DFT results

VASP (r2SCAN) run on GaP (dopant: Mg, dopant density: 1.2×10¹⁵/cm³, applied strain: +0.45%) finished: Eb = 46.0 meV, root-mean-square radius √⟨r²⟩ = 2.45 nm, freeze-out temperature = 84.3 K
r2SCAN run on ZrTiAs (space group I4/mmm) finished: formation energy per atom = -1.10 eV/atom
VASP (PBEsol) with Borisov's relation run on aluminum alloyed with 0.08% yttrium and having 200 nm grains with Σ5(310) boundaries finished: activation energy for diffusion of matrix atoms in the solute-covered GB = 1.30 eV, energy change upon segregation ΔE_seg = -1.34 eV, log10 TTF (hours) = 3.61
r2SCAN run on MgAuAs(100) (space group F-43m) finished: work function = 4.09 eV
r2SCAN+rVV10 run on zinc-blende gallium antimonide(110) (space group F-43m) finished: ionization potential = 4.68 eV; vs experiment: ionisation energy 4.76 eV (single crystal, (110) face, photoelectric threshold)
optB86b-vdW run on WTeSe (space group C2/m) finished: formation energy per atom = -0.30 eV/atom
r2SCAN+U run on rock-salt CoO (space group Fm-3m) finished: Js = 0.00 T, energy gain of the FM state over the most stable alternative spin configuration = -69 meV per magnetic atom
r2SCAN run on Zr3Cu5Al3 (space group P3m1) finished: average volume per atom = 15.8 A^3/atom
VASP (PBEsol) run on ZnTe (Li doping 10^16.3/cm³, S doping 10^20.7/cm³, growth temp. 770°C, anion share 1) finished: log₁₀ of the free-hole density nh in cm⁻³ = 19.00, log10 of the compensating charge density in e/cm³ = 13.19, supersaturation Δμ = 0.0545 eV
HSE06 defect energies in mass action run on GaSe, doped with 10^17.6 cm⁻³ Cd, grown at 750 °C with anion share 0.9 finished: log₁₀ of the free-hole density nh in cm⁻³ = 16.14, log10 of the compensating charge density in e/cm³ = 15.3, decimal logarithm of the solubility in atoms per cubic centimetre = 16.92, supersaturation Δμ = 0.255 eV
VASP (HSE06) run on (H + I)/Ge(111) at coverages θ_H = 2/3 and θ_I = 1/3 finished: surface ionization potential = 5.12 eV, electron affinity χs = 4.37 eV
r2SCAN+rVV10 run on Ca3OsC (space group Pmmm) finished: mass density = 4.14 g/cm³, cohesive energy Ec = 4.53 eV/atom, Fermi-level density of states = 0.53 per eV per atom
r2SCAN run on ZnBeS2 (space group Pmc2_1) finished: clamped-ion permittivity ε∞ computed with the r2SCAN functional = 5.20
HSE06 defect energies in mass action run on WS2 grown at 1100 °C (anion share 0.85) with Nb at a doping level of 10^20.6 cm⁻³ finished: log₁₀ of the free-hole density nh in cm⁻³ = 20.60, decimal logarithm of the solubility in atoms per cubic centimetre = 20.69, supersaturation Δμ = -0.0633 eV
r2SCAN run on NaBaHO (space group P4/mmm) finished: mass density = 3.89 g/cm³, energy above the convex hull of competing phases = 82 meV per atom, cohesive energy Ec = 3.51 eV/atom
r2SCAN+U run on Ba2BiNiO6 (space group Fm-3m) finished: average volume per atom = 13.9 A^3/atom
r2SCAN run on orthorhombic silver aluminate finished: computed bandgap = 1.28 eV; vs experiment: band gap 2.8 eV (powder)
r2SCAN run on CuAl7As8 (space group F-43m), (111) surface finished: γ_surf = 0.97 J/m^2
r2SCAN run on cesium cadmium phosphate (CsCdPO4) (space group P6_3) finished: average volume per atom = 18.2 A^3/atom; vs experiment: CsCdPO4 (P21): volume 17.27 Å³/atom (100 K, diffraction)
r2SCAN run on Ir6Sn3B2Sb2 (space group P-62m) finished: formation energy per atom = -0.22 eV/atom
LDA run on NaCl-type strontium oxide finished: mass density = 5.30 g/cm³; vs experiment: density 4.99 g/cm³ (cubic, single crystal, 300 K)
G₀W₀@r2SCAN run on B4O5Cl2 (space group C2) finished: bandgap calculated with G0W0 = 9.52 eV
r2SCAN+rVV10 run on defect chalcopyrite zinc gallium telluride(102) (space group I-4), against: TiO2 finished: semilocal IP = 5.47 eV, semilocal electron affinity χ = E_vac − EC = 4.09 eV
r2SCAN run on SrP2N4 (space group P2_1) finished: magnetization M = 0.00 Bohr magnetons per atom
PBE run on Pt2Ga (space group Fm-3m) finished: mass density = 15.07 g/cm³, energy above the convex hull of competing phases = 47 meV per atom, cohesive energy Ec = 5.05 eV/atom, Fermi-level density of states = 0.36 per eV per atom
r2SCAN run on Ti5NiSb2(110) (space group I4/mcm) finished: γ_surf = 1.43 J/m^2
r2SCAN run on Mo4ReP5 (space group Amm2) finished: average volume per atom = 14.3 A^3/atom
r2SCAN run on UCo (space group Pm-3m) finished: magnetization M = 0.78 Bohr magnetons per atom
PBEsol, with faces that a learned potential relaxed and DFT didn't run on Ti2Ag2N (space group P-3m1) finished: E_form of a 5 nm particle from MLFF-relaxed slabs not re-relaxed in DFT = -0.642 eV/atom
VASP (PBE) run on InAs strained by −0.65% and capped with CdSe, cation layer first (remark: positive if it keeps its carrier in the second material) finished: valence band edge offset = 0.920 eV, conduction band edge offset = -0.0405 eV
r2SCAN run on Ba2CuO2I (space group Pmmn) finished: average volume per atom = 29.9 A^3/atom; vs experiment: Ba2CuO2I (P21/m): volume 28.10 Å³/atom (diffraction)
PET-OMat, on slabs that it relaxed and DFT didn't run on LiSc2CCl2 (space group P-3m1), face: (0 0 1) finished: ⟨γ⟩_Wulff (MLIP-only slab relaxation) = 0.39 J/m^2, area fraction of the dominant facet family in the Wulff shape (slabs relaxed by MLIP only) = 53 %, equilibrium morphology flatness (slabs optimized with a machine-learning force field alone) = 2.84, elongation ratio of the Wulff construction (ML-potential-relaxed slabs, no DFT relaxation) = 1, Wulff shape sphericity from slabs relaxed only with a machine-learned potential = 0.72, {001} facet fraction in the Wulff construction (MLIP-relaxed slabs, no DFT relaxation) = 53 %